PBE+D3 gives Cd2Re2O7 in Fd-3m a net magnetic moment of 0.00 μB per atom.
r²SCAN+rVV10 with HSE06 band edges gives monolayer Bi2Se3 on Ag(100) (remark: this method failed a lab check: a barrier's change between two contacts, against spectra) an electron barrier of -1.026 eV.
r²SCAN+rVV10 gives the 189Os Mössbauer spectrum of La4OsPtBr2 in P2/m a quadrupole coupling (Os) of -11.52 mm/s, a field gradient Vzz (Os) of -16.2 ×10²¹ V/m² and a field gradient's asymmetry (Os) of 0.51.
r²SCAN+SOC gives RhPt6Zn in P4/mmm a magnetic anisotropy constant of 1.21 MJ/m³, a magnetic anisotropy energy of 0.90 meV per magnetic atom, a magnetic anisotropy field of 12 T and a magnetic hardness parameter of 5.05.
r²SCAN+SOC gives Hf6Zr2Fe in P-62m an orbital moments (spins along a, Fe) of 0.038 μB.
r²SCAN gives V_{O}–Sn_{Ga} in beta-Ga2O3 in C2/m (remark: at or just beyond a band edge in HSE06) a transition level above valence band (+1/-1) of 3.38 eV.
r²SCAN+SOC predicts that ZnCrTeO6 in P-31c has an orbital moments (spins along [043], Cr) of -0.031 μB.
G₀W₀@PBE predicts that CaZn2N2 in P-3m1 (based on the r2SCAN crystal structure) has a calculated band gap of 1.90 eV. Experimentally, CaZn2N2 (P-3m1) has a band gap of 1.92 eV (trigonal, isostructural to CaMg2N2, ceramic, 300 K, photoluminescence).